Computed values

compound; space group; system; theory; remark; result; experiment
AlH3; R-3c; +2% uniaxial strain along [0001], other dimensions held; PET-OMAD-S (machine-learned potential); -; lowest optical phonon at the zone centre (negative if imaginary) 268.9 cm⁻¹; -
Eu3Ni7BC; P63/mmc; -; PBE+U; -; calculated gap between filled and empty bands at the mesh's k-points, which can be wider than the band gap (0 if under 0.1 eV) 0.00 eV; -
Re2O4Cl5; P1; -; r²SCAN+rVV10; doubtful; hole mass (harmonic mean over directions) 5.484 m_e; -
Mg2LuLaFe2; Pnma; -; DFT-PBE; -; formation energy 0.2 eV/atom; -
Al4PAsSb2; P3m1; -; DFT-PBEsol; -; lowest optical phonon at the zone centre (negative if imaginary) 38.97 cm⁻¹; -
PdNiGe; P4/nmm; -; DFT-PBEsol; -; "density of states within about 0.2 eV of the Fermi level 0.163 states/eV per atom; Drude plasma energy (mean over directions) 3.348 eV; Drude plasma energy (in the basal plane) 3.409 eV; Drude plasma energy (along c) 3.225 eV; resistivity times mean free path, ρλ (mean over directions) 27.56 10⁻¹⁶ Ω m²; resistivity times mean free path, ρλ (in the basal plane) 25.81 10⁻¹⁶ Ω m²"; -
TiNbRu4Al2; R-3m; -1% biaxial strain in the (0001) plane; DFT-r2SCAN; -; "density of states within about 0.2 eV of the Fermi level 0.526 states/eV per atom; energy relative to the unstrained cell 3.538 meV/atom; mean in-plane stress, positive in tension -4.151 GPa"; -
Fe5Co2Ni3; P2/m; +2% uniaxial strain along [010]; MEAM (force field); -; volume 12 Å³/atom; -
Hf2S2SeTe; -; 2D sheet, -1.2% biaxial strain in its plane; DFT-PBEsol; -; "mean distance to the nearest neighbour 2.591 Å; height between the outermost atoms 3.316 Å; shortest distance from S to its first shell of neighbours 2.501 Å; longest distance from S to its first shell of neighbours 2.523 Å"; -
MnFeP2S6; C2; +2.25% uniaxial strain along [010], other dimensions held; rev-vdW-DF2; -; calculated band gap 0.0 eV; -
Cu2O; Pn-3m; -; MACE-MPA-0 (machine-learned potential); -; bulk modulus 115 GPa; bulk modulus 112 GPa (cuprite, simple cubic, quoted earlier experiment)
Mg3InGaO6; R3m; -; DFT-PBE; -; calculated smallest direct gap 2.322 eV; -
GeTaCSn; Pmm2; -; DFT-PBEsol; -; "density of states within about 0.2 eV of the Fermi level 0.512 states/eV per atom; mean Fermi velocity 4.661 10⁵ m/s"; -
zinc blende GaN; F-43m; -; DFT (LDA); -; "Poisson's ratio (Hill average) 0.267; Vickers hardness (empirical estimate) 16.90 GPa; longitudinal speed of sound in a polycrystal 7.491 km/s; transverse speed of sound in a polycrystal 4.226 km/s; elastic Debye temperature 627.5 K"; "Knoop hardness 1830 kgf/mm², or 17.95 GPa (zincblende); GaN (P63mc): Poisson's ratio 0.18 (single crystal, 298 K), transverse speed of sound 4.44 km/s (from the single-crystal elastic constants), Debye temperature 600 K (298 K); GaN (wurtzite, P63mc): longitudinal speed of sound 8 km/s"
Ge3As4; P63; -; DFT-r2SCAN; -; formation energy 0.2 eV/atom; -
WCr2B3; Amm2; +1% biaxial strain in the (001) plane; DFT-PBEsol; -; volume 9 Å³/atom; -
NbWCo4; F-43m; -; DFT-PBEsol; -; "density 11.92 g/cm³; mean distance to the nearest neighbour 2.458 Å; lattice constant a 6.586 Å; mean distance from the Nb site to its 16 nearest neighbours 2.761 Å"; -
LiZnCoF6; P42nm; -; PBE+U; -; largest spin moment on one atom 3.270 μB; -
Ge2Si; I-4m2; +1% biaxial strain in the (001) plane; MACE-MPA-0 (machine-learned potential); -; lowest optical phonon at the zone centre (negative if imaginary) 90.75 cm⁻¹; -
Si2GeSn; P3m1; -1.6% uniaxial strain along [11-20]; DFT-PBEsol; -; "density of states within about 0.2 eV of the Fermi level 0.077 states/eV per atom; energy relative to the unstrained cell 2.124 meV/atom; uniaxial stress, positive in tension -1.756 GPa"; -
Si2CGe; P3m1; +1% biaxial strain in the (0001) plane; DFT-r2SCAN; -; density of states within about 0.4 eV of the Fermi level 0.194 states/eV per atom; -
HfNbRu2O8; C2/m; -; MACE-MPA-0 (machine-learned potential); without LO-TO splitting; highest zone-center phonon frequency 651 cm-1; -
BaTaO3; Pm-3m; +2% biaxial strain in the (111) plane; MACE-MPA-0 (machine-learned potential); -; volume 14 Å³/atom; -
NbWMo2Se8; P3m1; -3% biaxial strain in the (0001) plane; rev-vdW-DF2; -; calculated band gap 0.0 eV; -